Q: What does PET-OMat-S (machine-learned potential) give for AuNiSb$_{4}$ in P4/mmm?
A: The C11 is 75.56 GPa, the C12 is 79.17 GPa, the C13 is 63.07 GPa, the C33 is 97.12 GPa and the C44 is -4.89 GPa.

Task: estimate the PET-OMat-S (machine-learned potential) result for CuZrMg$_{2}$ in I4/mmm.
Answer: C44 47.48 GPa, Poisson's ratio (Voigt–Reuss–Hill average) 0.273, v$_{L}$ (polycrystal) 5.096 km/s, v$_{t}$ (polycrystal) 2.846 km/s and Debye temperature derived from elastic moduli 352.0 K

Q: What does PBEsol give for AlRhMo$_{2}$ in P4/mmm (on the lattice of Mo2RhCo)?
A: The Debye temperature derived from elastic moduli is 485.0 K.

Q: What does LDA give for GaZnTiZr in I$\bar{4}$m2 (-3.6% biaxial strain in the (001) plane)?
A: The N(E) within ~0.2 eV of E$_{F}$ is 0.727 states/eV per atom, the avg. Fermi velocity v$_{F}$ is 4.069 10⁵ m/s, the strain energy is 20.39 meV per atom and the average in-plane stress (σ$_{xx}$ + σ$_{yy}$)/2 (tensile > 0) is -6.097 GPa.

Q: What does MACE-MPA-0 (machine-learned potential) give for GaCu$_{2}$AuMg$_{4}$ in R$\bar{3}$m?
A: The atomic volume is 17 Å³ per atom.

Task: estimate the PBEsol+SOC result for In$_{3}$Ni$_{4}$Y$_{2}$ in P$\bar{3}$m1.
Answer: N(E) within ~0.2 eV of E$_{F}$ 0.645 states/eV per atom

Task: estimate the PET-MAD-S 1.6 (machine-learned potential) result for Ag$_{2}$GeS$_{2}$Te in Imm2 (+4.5% shear strain between [001] and [100]).
Answer: strain energy 2.739 meV per atom and shear stress component 0.705 GPa

Task: estimate the PBEsol result for Cu3AgPb2Te6 in P1 (+1.5% uniaxial strain along [001]).
Answer: atomic volume 30 Å³ per atom

Q: What does PBEsol give for quicklime (CaO) (-2.4% uniaxial strain along [110])?
A: The strain energy is 4.936 meV per atom and the axial stress under uniaxial loading (tensile positive) is -4.857 GPa.

Task: estimate the MACE-MPA-0 (machine-learned potential) result for Ca2Co2SiN in Immm (-1.5% biaxial strain in the (010) plane).
Answer: strain energy 3.220 meV per atom and average in-plane stress (σ$_{xx}$ + σ$_{yy}$)/2 (tensile > 0) -2.172 GPa

Q: What does r2SCAN give for In2Zr2Se3S3 in Pm (+1% biaxial strain in the (001) plane)?
A: The maximum distance from Se to its first-shell neighbors is 2.802 angstrom and the strain perpendicular to the (001) plane is -0.370 %.

Task: estimate the GFN1-xTB (tight binding) result for rock-salt TiC in Fm-3m.
Answer: modulus of rigidity (Hill average) 140.0 GPa, VRH-averaged elastic modulus E 358.7 GPa, C11 463.1 GPa, C12 177.4 GPa, C44 138.2 GPa and Poisson's ratio (Voigt–Reuss–Hill average) 0.281
In experiments on it, the shear modulus is 186 GPa (single crystal, 298 K), the Young's modulus is 440 GPa, the C11 is 500 GPa, the C12 is 113 GPa, the C44 is 175 GPa and the Poisson's ratio is 0.19 (bulk value).

Q: What does rVV10 give for p-chloranil (C$_{6}$Cl$_{4}$O$_{2}$) (at 3 GPa)?
A: The atomic volume is 14 Å³ per atom.
In the lab, C6Cl4O2 (P21/c) at ambient pressure shows a volume of 16.71 Å³/atom (123 K, diffraction).

Task: estimate the r²SCAN+D3(BJ) result for titanium nitride bromide (TiNBr) in R$\bar{3}$m (on the lattice of ZrNBr).
Answer: theoretical E$_{g}$ (direct) 1.471 eV

Q: What does PBEsol give for CoMn$_{3}$V$_{2}$Ge$_{2}$ in R3m (remark: doubtful: the average over energy may be far from the value at the Fermi level itself, and can even change the other way)?
A: The N(E) within ~0.2 eV of E$_{F}$ is 0.314 states/eV per atom.

Q: What does evGW0@r²SCAN give for LaNa$_{3}$As$_{2}$ in P$\bar{3}$m1?
A: The theoretical E$_{g}$ is 1.5 eV.

Q: What does r2SCAN give for CdLaPSe in R$\bar{3}$m (on the lattice of LaCdPS)?
A: The C33 is 92.24 GPa, the C44 is 33.91 GPa, the Poisson's ratio (Voigt–Reuss–Hill average) is 0.343, the v$_{L}$ (polycrystal) is 4.223 km/s, the v$_{t}$ (polycrystal) is 2.065 km/s and the Debye temperature derived from elastic moduli is 236.0 K.

Task: estimate the r2SCAN result for ordered Cd$_{0.75}$Mg$_{0.25}$S$_{0.75}$Te$_{0.25}$ in Amm2.
Answer: atomic volume 22 Å³ per atom

Q: What does PET-OMat-S (machine-learned potential) give for ZnPdRhTa in I$\bar{4}$m2?
A: The C44 is 88.65 GPa and the Poisson's ratio (Voigt–Reuss–Hill average) is 0.340.

Task: estimate the r2SCAN result for Sn7S2Se2Te3 in R-3m (+1.2% biaxial strain in the (0001) plane).
Answer: atomic volume 29 Å³ per atom

Q: What does r2SCAN give for Al$_{4}$Au$_{2}$PtPdLa$_{2}$ in Amm2?
A: The density ρ is 8.792 g cm⁻³, the mean nearest-neighbour distance is 2.688 angstrom, the length of lattice vector a is 6.040 angstrom, the lattice parameter b is 6.060 angstrom, the length of lattice vector c is 11.16 angstrom and the mean La-site bond distance (CN = 16) is 3.422 angstrom.

Q: What does rev-vdW-DF2 give for Se$_{3}$S in C2 (C2 order with 50% unlike pairs)?
A: The atomic volume is 27 Å³ per atom.

Q: What does HLE16 give for GaTl$_{2}$Cs$_{3}$O$_{6}$ in C2/m (-0.75% biaxial strain in the (010) plane) (remark: doubtful)?
A: The harmonic average of the effective mass of holes over crystal directions is 2.509 m₀.

Q: What does HSE06 give for NbCs$_{3}$O$_{4}$ in Imm2 (-1.5% biaxial strain in the (001) plane)?
A: The theoretical E$_{g}$ is 4.8 eV.

Q: What does PET-OMat-S (machine-learned potential) give for Pt$_{5}$Cr$_{3}$ in P4/mmm (remark: doubtful: it relaxed to a cell whose proportions differ from the given one's by over 8%)?
A: The modulus of rigidity (Hill average) is 103.7 GPa, the VRH-averaged elastic modulus E is 268.1 GPa, the C11 is 425.2 GPa, the C12 is 70.59 GPa, the C13 is 159.8 GPa and the C33 is 310.3 GPa.

Task: estimate the PBEsol result for Pb$_{5}$Sr$_{3}$O$_{8}$ in I4mm (on the lattice of Ba3Pb5O8).
Answer: electron effective mass m* 1.36 m₀

Task: estimate the r2SCAN result for 9R-zinc sulphide in R3m.
Answer: Debye temperature derived from elastic moduli 361.5 K
Measurements on ZnS (phase not stated) find a Debye temperature of 339 K.

Task: estimate the r²SCAN+D3(BJ) result for ordered InTe$_{0.5}$Se$_{0.5}$ in P$\bar{6}$m2.
Answer: atomic volume 33 Å³ per atom

Task: estimate the SevenNet-l3i5+D3(BJ) (machine-learned potential) result for TiAg$_{2}$K$_{2}$Se$_{4}$ in C222.
Answer: atomic volume 26 Å³ per atom

Q: What does AM05 give for InAuNi$_{2}$ in P4/mmm?
A: The atomic volume is 14 Å³ per atom.

Task: estimate the PBEsol result for Ni$_{8}$Fe$_{3}$Mn in Fmmm.
Answer: total magnetic moment per atom 1.3 μB per atom

Q: What does PBEsol give for Hf$_{5}$C$_{4}$O in R$\bar{3}$m?
A: The formation energy per atom is -1.3 eV/atom.